DFT results

With DFT (PBEsol), we obtain for rhombohedral In<sub>4</sub>GaAsSb<sub>4</sub> (R3m) a cell volume per atom of 32 Å³ per atom.
Calculations on tetragonal TiCoIrSn (I-4m2) with r2SCAN+rVV10 (remark: doubtful: the average over energy may be far from the value at the Fermi level itself, and can even change the other way) yield a mean density of states in a window of roughly ±0.2 eV centred on E<sub>F</sub> of 0.402 states/eV per atom and a mean Fermi velocity ⟨v<sub>F</sub>⟩ of 2.077 10⁵ m/s.
In experiments on unstrained ZnSnP2 (I-42d), the thermal conductivity is 4.2 W/(m K) (polycrystal, 300 K, flash thermal diffusivity). With PET-OMat-S+D3(BJ) (machine-learned potential), we obtain for chalcopyrite ZnSnP<sub>2</sub> ((100) biaxial strain, ε = +1.6%) a mean phonon thermal conductivity κ<sub>ph</sub> at a temperature of 300 K of 37.22 W/mK, a κ<sub>L</sub> (⊥ c, 300 K) of 36.91 W/mK, a phonon thermal conductivity along the c-axis at 300 K of 37.85 W/mK and an average lattice thermal conductivity of the isotopically pure crystal at 300 K of 42.81 W/mK.
Calculations on tetragonal SrCa<sub>3</sub>S<sub>4</sub> (P4/mmm) (uniaxially strained by +1.5% along [110], zero transverse strain) with DFT (r2SCAN) yield a mean distance to the closest neighbouring atom of 2.845 angstrom, a shortest center-to-vertex distance in the Ca coordination polyhedron of 2.814 angstrom and a maximum distance from Ca to its first-shell neighbors of 2.944 angstrom.
Calculations on Zr5Zn (P-62m) (+0.75% shear strain between [1-100] and [11-20]) with MACE-MPA-0 (machine-learned potential) yield an E<sub>strain</sub> of 0.094 meV/atom and a shear stress of 0.175 GPa.
With PET-OMAD-S (machine-learned potential), we obtain for tetragonal AgAu<sub>2</sub>In (P4/mmm) (remark: doubtful: it relaxed to a cell whose proportions differ from the given one's by over 8%) a C44 of 26.74 GPa, a VRH Poisson's ratio of 0.433, a longitudinal sound velocity v<sub>l</sub> (polycrystalline) of 3.071 km/s, a shear sound speed (polycrystalline) of 1.058 km/s and a Debye temperature derived from elastic moduli of 137.0 K.
Calculations on hexagonal PtAg<sub>5</sub> (P-62m) with DFT (r2SCAN) yield a ρ<sub>0λ</sub> along c of 11.49 10⁻¹⁶ Ω m².
With DFT (r2SCAN), we obtain for monoclinic LuH<sub>2</sub>Se<sub>2</sub>Cl (P2<sub>1</sub>/m) (remark: doubtful) a reciprocal of the direction-averaged inverse hole effective mass of 0.620 m₀.
With HSEsol, we obtain for monoclinic CaPb<sub>2</sub>WO<sub>6</sub> (C2/m) a computed band gap E<sub>g</sub> of 2.9 eV.
Calculations on orthorhombic Ba<sub>3</sub>CaSbTe<sub>2</sub>Cl (Immm) with PET-MAD-S 1.6 (machine-learned potential) yield a bulk modulus of 30 GPa.
Calculations on rhombohedral CaCu<sub>4</sub>Sb<sub>2</sub> (R-3m) with DFT (PBEsol) (remark: doubtful: the cell is unstable against strain in DFT) yield a C11 of 149.5 GPa, a C12 of 68.16 GPa, a C13 of 46.29 GPa, a C33 of 98.09 GPa and a C44 of -57.26 GPa.
Calculations on HfTi4S4Se6 (P3m1) (-3.6% uniaxial strain along [1-100]) with rVV10 yield a mean density of states in a window of roughly ±0.4 eV centred on E<sub>F</sub> of 0.359 states/eV per atom, an E<sub>strain</sub> of 9.524 meV/atom and a uniaxial normal stress (compression negative) of -3.852 GPa.
Calculations on SrThBr6 (C2/m) with HSE06+D3(BJ) yield a computed lowest direct bandgap of 5.138 eV, a reciprocal of the direction-averaged inverse hole effective mass of 1.707 m₀, a modulus of rigidity (Hill average) of 7.97 GPa, a VRH Young's modulus of 20.81 GPa and a VRH Poisson's ratio of 0.305.
Calculations on monoclinic Ga<sub>2</sub>S<sub>2</sub>Te (Cc) (uniaxially strained by +3% along [100], zero transverse strain) with DFT (r2SCAN) yield an E<sub>strain</sub> of 3.741 meV/atom and a uniaxial normal stress (compression negative) of 1.458 GPa.
Calculations on AlB2P2Sb (P3m1) with MS0 yield a ΔE<sub>f</sub> of -0.1 eV per atom.
Measurements on Ca4LaB3O10 (Cm) at ambient pressure find a static permittivity of 9.87 (along a, free permittivity ε11). With DFT (PBEsol), we obtain for monoclinic Ca<sub>4</sub>LaB<sub>3</sub>O<sub>10</sub> (Cm) (P = 7.5 GPa) an ε<sub>s</sub> of 11.